Computed values

Within PET-OMAD-S (machine-learned potential), alpha-alane (aluminum hydride) (under uniaxial strain of +2% in the [0001] direction) is found to have a cell volume per atom of 8.1 Å3/atom. In the lab, unstrained AlH3 (Pnnm) shows a volume of 9.52 Å³/atom (293 K, diffraction). NiAgCu2 (R3m) was studied in GGA-PBEsol, where its ρλ perpendicular to the c-axis equals 7.133 10⁻¹⁶ Ω m² and its ρ0λ along c equals 10.78 10⁻¹⁶ Ω m². Within GGA-PBE, Cd2InGaO5 (P63/mmc) (-0.8% biaxial strain in the (10-10) plane) (remark: doubtful: the gap is so narrow that the bands may be inverted) is found to have a hole eff. mass (directional harmonic avg.) of 7.180 m0. spinel LiTi2O4 (Fd-3m) ((001) in-plane biaxial strain of +1.5%) was studied in GFN1-xTB (tight binding), where its density of states N(E) averaged over approximately EF ± 0.4 eV equals 0.508 states/eV per atom, its E_strain equals 1.765 meV atom⁻¹ and its average in-plane stress (tensile positive) equals 2.166 GPa. YScAuGa (P-43m) (under 6 GPa) was studied in PET-MAD-S 1.6 (machine-learned potential), where its cell volume per atom equals 19.7 Å3/atom. Within PBE+D3(BJ), GaAlN2 (P3m1) is found to have a lowest zone-center optical phonon frequency (negative if imaginary) of 197.3 1/cm. Li3Cd (Fm-3m) was studied in GGA-PBE, where its lowest zone-center optical phonon frequency (negative if imaginary) equals 172.4 1/cm. Within r²SCAN, SrZnOsO4 (I4mm) is found to have a calculated energy band gap of 0.00 eV. ordered Sc3Mg0.5Cd0.5C (Fm-3m) ((001) in-plane biaxial strain of +1.5%) was studied in optB88-vdW, where its density of states N(E) averaged over approximately EF ± 0.2 eV equals 1.282 states/eV per atom. ordered Ge2.5Si0.5N4 (F-43m) was studied in SevenNet-0+D3(BJ) (machine-learned potential), where its Hill-averaged shear modulus GH equals 139.8 GPa, its E_VRH equals 355.6 GPa, its elastic tensor component C11 equals 378.4 GPa, its elastic tensor component C12 equals 200.7 GPa, its elastic tensor component C44 equals 189.4 GPa and its Poisson's ratio from the Hill-averaged bulk and shear moduli equals 0.272. Within r²SCAN, W4N3 (I4/mmm) is found to have a lattice parameter a of 4.243 Å, a c-axis lattice parameter of 8.680 Å, a density of 16.53 g/cm3, a mean NN distance of 2.130 Å, a distance from nitrogen to the closest atom in its first coordination shell of 2.121 Å and a maximum first-shell bond length around nitrogen of 2.170 Å. Within GGA-PBEsol, MgScSe2I (I-4m2) ([001]–[100] shear strain: +0.75%) is found to have a calculated energy band gap of 1.70 eV. GaIn2BN4 (Pm) was studied in GGA-PBE, where its lattice parameter a equals 5.348 Å, its unit-cell edge length b equals 3.317 Å, its c-axis lattice parameter equals 5.575 Å, its density equals 6.150 g/cm3, its mean NN distance equals 1.815 Å and its lattice angle β of the conventional cell equals 91.28 deg. Li4GaH4 (I4/m) was studied in GGA-PBEsol, where its calculated energy band gap equals 0.00 eV. In4As3P (P-43m) was studied in GGA-PBE, where its lattice parameter a equals 6.130 Å, its density equals 5.155 g/cm3 and its mean NN distance equals 2.631 Å. Within optB88-vdW, arsenic (As) (Pm-3m) (remark: doubtful: the k-mesh, or the interpolation on it, may be too coarse) is found to have a Hill-averaged shear modulus GH of 35.59 GPa, an E_VRH of 91.23 GPa, an elastic tensor component C11 of 146.3 GPa and an elastic tensor component C12 of 31.32 GPa. Measurements on As (R-3m) find a Young's modulus of 39 GPa.